## SrMgMo4O14 (space group P-1), (001) surface
DFT (r2SCAN) results
ionization energy: 7.85 eV

## Ti3Ni11H2 (space group Cmmm)
DFT (r2SCAN) results
volume per atom: 10.1 Å³/atom

## Ni3CuGe2 (space group P6/mmm)
DFT-PBEsol results
net spin moment: 0.00 μ_B/atom

## wurtzite AlSb
hybrid DFT (HSE06) results
calculated VBM–CBM gap: 1.65 eV
experiment: AlSb (F-43m): band gap 1.68 eV (27 K)

## Ba11Zr5Sb6O33 (space group R3m)
DFT (r2SCAN) results
volume per atom: 15.2 Å³/atom

## Mg8CuAg7Sb8 (space group C2), temperature: 300
r2SCAN+rVV10 results
r2SCAN BTE lattice thermal conductivity along c at room temperature: 0.58 W/(m K)

## Na4CaBi2 (space group R-3m)
HSE06+D3 results
volume per atom: 27.5 Å³/atom

## Be4SeO7 (space group P63mc), temperature: 300
DFT (r2SCAN) results
r2SCAN BTE lattice thermal conductivity along c at room temperature: 43.85 W/(m K)

## VWTc2 (space group Fm-3m), (110) face
DFT (r2SCAN) results
γ_surf: 3.10 J m⁻²

## Hg5Bi2 (space group R-3m)
r2SCAN+D4 results
net spin moment: 0.00 μ_B/atom

## ScMgRhSn (space group F-43m), (110) surface
DFT (r2SCAN) results
γ_surf: 1.06 J m⁻²

## ZnSi2PN5 (space group P21)
hybrid DFT (HSE06) results
calculated smallest direct gap: 5.46 eV

## TlBa6Ag3Te14 (space group P6_3/mcm), temperature: 300
Boltzmann equation in r2SCAN+rVV10 results
mean relative phonon linewidth at room temperature (dispersion-corrected r2SCAN): 4.2 %
coherence fraction κC/(κP + κC) at room temperature in vdW-corrected r2SCAN: 36 %

## Y4Al4O11 (space group P1)
DFT (r2SCAN) results
volume per atom: 10.7 Å³/atom

## RbPrSe4 (space group C2)
r2SCAN+rVV10 results
highest zone-centre vibrational wavenumber excluding the longitudinal-optical (LO) shift: 222 cm^-1
wavenumber of the most intense Raman band: 222 cm^-1
scattering efficiency S of the strongest band at Raman shifts above 50 cm⁻¹: 400852 10⁻⁹ per cm and steradian
integrated intensity of the strongest Raman mode normalized to the total spectral area: 66 %
total Raman scattering efficiency above 50 cm⁻¹ (excluding LO modes): 611670 10⁻⁹ per cm and steradian

## Ca6Al4Sb7As (space group Pm), (10-1) face
DFT (r2SCAN) results
γ_surf: 0.63 J m⁻²